Computed values

Task: estimate the HSE06+BSE result for delafossite AgAlO2 (R-3m) (-0.8% isotropic strain within the (0001) plane).
Answer: ground-state direct-exciton binding energy 0.396 eV, first bright exciton energy E_X 3.921 eV and refractive index at λ = 589 nm from the Bethe–Salpeter equation 2.479

Q: What does HSE06+BSE give for rock-salt BrCs (Fm-3m)?
A: The ground-state direct-exciton binding energy is 1.010 eV, the first bright exciton energy E_X is 4.360 eV and the refractive index at λ = 589 nm from the Bethe–Salpeter equation is 1.756.
Experimentally, BrCs (Pm-3m) has a refractive index of 1.6779 (at 1000 nm, 293 K).

Q: What does G0W0+BSE give for K2HfCl2I4 (C2/m) (+2.4% uniaxial strain along [001], other dimensions held)?
A: The ground-state direct-exciton binding energy is 1.064 eV, the first bright exciton energy E_X is 3.517 eV and the refractive index at λ = 589 nm from the Bethe–Salpeter equation is 1.953.

Task: estimate the HSE06+BSE result for Y2VPO8 (I-4m2).
Answer: ground-state direct-exciton binding energy 1.529 eV, first bright exciton energy E_X 3.483 eV and refractive index at λ = 589 nm from the Bethe–Salpeter equation 1.892

Q: What does HSE06+BSE give for BrCLaN2 (P2_1/m) (remark: doubtful)?
A: The ground-state direct-exciton binding energy is 0.761 eV, the first bright exciton energy E_X is 4.009 eV and the refractive index at λ = 589 nm from the Bethe–Salpeter equation is 2.250.

Task: estimate the G0W0+BSE result for Na2AsF5 (I4mm).
Answer: ground-state direct-exciton binding energy 2.289 eV, first bright exciton energy E_X 6.277 eV and refractive index at λ = 589 nm from the Bethe–Salpeter equation 1.523

Task: estimate the HSE06+BSE result for Hf3TiO8 (C2/m) (-2.4% biaxial strain in the (001) plane).
Answer: ground-state direct-exciton binding energy 0.519 eV and refractive index at λ = 589 nm from the Bethe–Salpeter equation 2.302

Q: What does HSE06+BSE give for scheelite O4SrW?
A: The ground-state direct-exciton binding energy is 2.003 eV, the first bright exciton energy E_X is 4.342 eV and the refractive index at λ = 589 nm from the Bethe–Salpeter equation is 1.945.
In the lab, it shows a refractive index of 1.8719 (at 589 nm, along c).

Task: estimate the HSE06+BSE result for ordered BeBr1.5I0.5 (Cm).
Answer: ground-state direct-exciton binding energy 1.462 eV, first bright exciton energy E_X 5.394 eV and refractive index at λ = 589 nm from the Bethe–Salpeter equation 1.917

Task: estimate the HSE06+BSE result for AlB2N3 (P63mc).
Answer: ground-state direct-exciton binding energy 0.390 eV, first bright exciton energy E_X 6.249 eV and refractive index at λ = 589 nm from the Bethe–Salpeter equation 2.182

Task: estimate the HSE06+BSE result for Li2NaO4V (I-42m).
Answer: ground-state direct-exciton binding energy 2.496 eV, first bright exciton energy E_X 3.426 eV and refractive index at λ = 589 nm from the Bethe–Salpeter equation 1.864

Task: estimate the HSE06+BSE result for beta-cristobalite SiO2 (I-42d) (-1% uniaxial strain along [110]).
Answer: ground-state direct-exciton binding energy 1.308 eV and refractive index at λ = 589 nm from the Bethe–Salpeter equation 1.539
Experiment gives unstrained SiO2 (quartz) a refractive index of 1.544 (at 589 nm, single tabulated index). Experiment gives unstrained SiO2 (α-quartz, P3121) an exciton binding energy of 0.6 eV (single crystal, approximate, absorption edge minus first exciton peak).

Q: What does HSE06+BSE give for thortveitite-type Ge2O7Sc2 ((100) plane strained biaxially by +3%, remaining dimensions unchanged)?
A: The ground-state direct-exciton binding energy is 0.860 eV, the first bright exciton energy E_X is 5.080 eV and the refractive index at λ = 589 nm from the Bethe–Salpeter equation is 1.968.
Measurements on unstrained Ge2O7Sc2 (C2/m) find a refractive index of 1.847.

Task: estimate the HSE06+BSE result for BaCaO8S2 (R-3).
Answer: ground-state direct-exciton binding energy 1.067 eV and refractive index at λ = 589 nm from the Bethe–Salpeter equation 1.704

Task: estimate the HSE06+BSE result for cubic MnZrF6 (Fm-3m) (-1% biaxial strain in the (001) plane).
Answer: ground-state direct-exciton binding energy 1.826 eV and refractive index at λ = 589 nm from the Bethe–Salpeter equation 1.446

Q: What does HSE06+BSE give for F6Li2Sn (P-31m)?
A: The ground-state direct-exciton binding energy is 2.383 eV, the first bright exciton energy E_X is 5.680 eV and the refractive index at λ = 589 nm from the Bethe–Salpeter equation is 1.534.

Q: What does HSE06+BSE give for Ga2S2Te (I41md)?
A: The ground-state direct-exciton binding energy is 0.369 eV and the refractive index at λ = 589 nm from the Bethe–Salpeter equation is 2.756.

Q: What does HSE06+BSE give for Al2O6W (P-31m) (-2.4% isotropic strain within the (0001) plane)?
A: The ground-state direct-exciton binding energy is 1.080 eV, the first bright exciton energy E_X is 3.427 eV and the refractive index at λ = 589 nm from the Bethe–Salpeter equation is 2.317.

Q: What does HSE06+BSE give for NbO6ScSr2 (Fm-3m)?
A: The ground-state direct-exciton binding energy is 0.524 eV and the refractive index at λ = 589 nm from the Bethe–Salpeter equation is 2.280.

Q: What does HSE06+BSE give for CaO4W (I4_1/a) ((001) plane strained biaxially by +1.5%, remaining dimensions unchanged)?
A: The ground-state direct-exciton binding energy is 1.490 eV, the first bright exciton energy E_X is 4.567 eV and the refractive index at λ = 589 nm from the Bethe–Salpeter equation is 2.033.
As measured, unstrained CaO4W (scheelite, I41/a) has a refractive index of 1.93 (single crystal, at 589 nm, mean of the principal indices).

Q: What does HSE06+BSE give for YSF (Pnma) (-3% biaxial strain in the (001) plane)?
A: The ground-state direct-exciton binding energy is 0.706 eV, the first bright exciton energy E_X is 3.775 eV and the refractive index at λ = 589 nm from the Bethe–Salpeter equation is 2.361.

Q: What does HSE06+BSE give for O8PSr3V (R3m) (P = 10 GPa)?
A: The ground-state direct-exciton binding energy is 1.962 eV, the first bright exciton energy E_X is 4.366 eV and the refractive index at λ = 589 nm from the Bethe–Salpeter equation is 1.917.

Task: estimate the HSE06+BSE result for Zn3MoO6 (R-3).
Answer: ground-state direct-exciton binding energy 0.671 eV and refractive index at λ = 589 nm from the Bethe–Salpeter equation 2.628

Task: estimate the HSE06+BSE result for AgPF6 (Fm-3m).
Answer: ground-state direct-exciton binding energy 3.400 eV